Computed values

r²SCAN+rVV10 gives InCa2Cl5 (P2_1/c) a formation energy from the elements of -2.4 eV atom⁻¹.

DFT-r2SCAN gives BeK2O2 (P2_1/c) a formation energy from the elements of -2.0 eV atom⁻¹.

r²SCAN+D4 gives Hf3Se5 (P31m) a K0 of 25 GPa.

r²SCAN+rVV10 predicts that NaAlMo2O8 (C2/c) has a net magnetic moment μ of 0.0 Bohr magnetons per atom.

r²SCAN+rVV10 gives Ir2Gd7Te2 (Imm2) (remark: the magnetic order is undecided) a maximum local magnetic moment of 7.50 Bohr magnetons, a saturation magnetization of 0.00 T, an unsigned degree of spin polarisation at EF of 0.00 % and an E(lowest non-FM order) − E(FM) of -2 meV per magnetic atom.

DFT-r2SCAN gives a neutral missing oxygen atom in MnZnO3 (R3c) a change in total cell magnetization due to one vacancy of 0.00 Bohr magnetons.

DFT-r2SCAN predicts that a (100)-oriented Pa2MgO6 surface (Immm) has a surface energy σ of 1.0 J/m2.

r²SCANh predicts that Sc3MnZn4Ag8F28 (Pm) has a calculated bandgap of 2.4 eV.

DFT-r2SCAN predicts that a neutral missing calcium atom in Pd2Ca5Sb (I4/mcm) (Ca-rich) has a defect formation enthalpy ΔHf of 1.0 eV.

DFT-HSE06 predicts that AlCu2BS4 (I-4) has a calculated bandgap of 3.0 eV.

RPBE gives a (201)-oriented nickel orthotitanate surface (Cmmm) a RPBE adsorption energy of O of 2.18 eV, a RPBE adsorption energy of Cl of -0.18 eV and an oxygen adsorption energy minus chlorine adsorption energy calculated with the RPBE functional of 2.36 eV.

DFT-r2SCAN predicts that a (110)-oriented chalcopyrite CuBSe2 surface (I-42d) has an IP of 5.3 eV.

DFT-r2SCAN gives TiMnGe (P-62m) a mean atomic volume of 15 Å³/atom.

Experiment gives Ga2O3 (C2/m) a shear modulus of 79.9 GPa (single crystal, resonant ultrasound spectroscopy) and a Young's modulus of 261 GPa (β, single crystal, thin suspended crystal, nanomechanical resonator). r²SCAN+rVV10 gives beta-Ga2O3 (C2/m) a shear elastic modulus of 80 GPa and a Young's modulus of 210 GPa.

DFT-r2SCAN predicts that Rh2HfAl (Fm-3m) has a mean atomic volume of 15 Å³/atom.

r²SCAN, against HSE06's band edges predicts that Rh on Ge's site in BeGeAsP (Cc) has an EC − ED of 0.87 eV, an acceptor ionization energy ΔEA from the valence band edge of 0.98 eV and an ionization energy of the deepest defect level, measured from the nearer band edge of 0.51 eV.

DFT-r2SCAN gives IrNbB3 (Cmcm) a mean atomic volume of 10 Å³/atom.

DFT-r2SCAN gives Sc6Se2S3 (C2/m) a mean atomic volume of 20 Å³/atom.

DFT-r2SCAN gives a (105)-oriented RuV2Ti2 surface (I4/mmm) a surface energy σ of 2.4 J/m2.

DFT-r2SCAN predicts that a (151)-oriented Cd2Ni2MgTb2 surface (Cmmm) (no spin) has a surface energy σ of 1.1 J/m2.

DFT-PBEsol gives A15 Nb3Te a net magnetic moment μ of 0.0 Bohr magnetons per atom.

DFT-PBEsol predicts that a (013)-oriented AlMgSi surface (Pnma) has a work function φ of 3.9 eV.

RPBE predicts that Ga4Ni2Lu3 (P-6) (remark: +2.06 eV on another face) has a hydrogen adsorption energy minus sulfur adsorption energy calculated with the RPBE functional of 1.54 eV.

DFT-r2SCAN gives Ni3Pa (R-3m) a net magnetic moment μ of 0.0 Bohr magnetons per atom.

HSEsol gives SnZn16Si16Sb31 (C2) a net magnetic moment μ of 0.0 Bohr magnetons per atom.

DFT-r2SCAN gives NbCaO3 (Pnma) (remark: −3.08 eV and −3.33 eV on other faces) an Ead of F using r²SCAN of -3.474 eV.

DFT-HSE06 gives cadmium cyanamide (R-3m) a net magnetic moment μ of 0.0 Bohr magnetons per atom.

DFT-r2SCAN predicts that a (20-21)-oriented Ga3Nd surface (P6_3/mmc) has a surface energy σ of 1.0 J/m2.

DFT-r2SCAN predicts that ordered K0.75Na0.25H (Pm-3m) has a calculated density of 1.45 g/cm3, a formation energy with respect to competing phases of 39 meV/atom and an atomization energy per atom of 1.87 eV atom⁻¹.

DFT-r2SCAN predicts that IrS4 (P2_1/c) has a mean atomic volume of 20 Å³/atom.

DFT-r2SCAN predicts that a (011)-oriented ZnCu2SiTe3S surface (P1) has a surface energy σ of 0.4 J/m2.

DFT-r2SCAN gives Al4RhLa2Si2 (I4/mmm) a mean atomic volume of 20 Å³/atom.